Crystal & Symmetry & Case & Functional & Remark & Result & expt. \\
\hline
CdCl$_2$ & R$\bar{3}$m, no. 166 & 2D sheet, 2 layers thick & PBE+D3(BJ) & doubtful & directional harmonic mean hole mass ⟨1/m$_h$*⟩⁻¹ 1.155 m_e & - \\
TlLiGe & P6$_3$mc, no. 186 & (10$\bar{1}$0) facet, film 15.6 angstroms in thickness & PBEsol & - & theoretical E$_{gap}$ 0.00 eV & - \\
B1 ZnO & - & (110) facet, film 6.1 angstroms in thickness & PBE & - & γ$_{surf}$ 1.32 J/m^2 & - \\
Ni$_2$GeSi & Pmm2, no. 25 & (110) facet, film 9.0 angstroms in thickness & PW91 & - & work function φ 4.69 eV & - \\
Hf2Ta3C5 & R-3m & N substituting for C (site 2 of 3), 6.67% N & r2SCAN+SOC & - & density of states within about 0.4 eV of the Fermi energy 0.239 states/eV per atom & - \\
Al$_7$P$_2$As$_5$ & R3m, no. 160 & Be-for-Al substitution (site 1 of 7), on 1 of 21 sublattice sites & SCAN & doubtful: it includes the strain energy of another functional's geometry & substitutional energy 1.74 eV & - \\
cubic GaN & - & (110) facet, film 4.8 angstroms in thickness & r²SCAN & - & theoretical smallest valence-to-conduction band gap at the same k-point 2.168 eV & bulk GaN (zincblende, F-43m): band gap = 3.3 eV (low temperature) \\
Mo$_2$W$_3$ & - & (100) slab, ~13 Å slab cut parallel to {211} of the cubic parent structure, with Ru occupying the outermost W sites & WC & - & theoretical E$_{gap}$ 0.00 eV & - \\
InPb3Al8 & P-3m1 & - & MACE-MPA-0 (machine-learned potential) & - & formation energy per atom 0.24 eV per atom & - \\
Hf4ZrSe10 & C2/m & - & GLLB-SC & - & directional harmonic mean hole mass ⟨1/m$_h$*⟩⁻¹ 0.350 m_e & - \\
Ta$_2$O$_5$ & Pbam, no. 55 & neutral O-site vacancy (site 3 of 3), simulation box of 28 atoms & HSE06@PBE & - & theoretical widest band gap in the vicinity of the Fermi level 3.052 eV; theoretical HOMO-LUMO energy gap ΔE$_{HL}$ 1.972 eV & undoped Ta2O5 (Amm2): band gap = 4.0 eV (powder, diffuse reflectance) \\
MoO3-II & P21/m & neutral Mo vacancy, 32-atom cell, O-rich & r2SCAN+rVV10 & - & defect formation energy 3.15 eV & - \\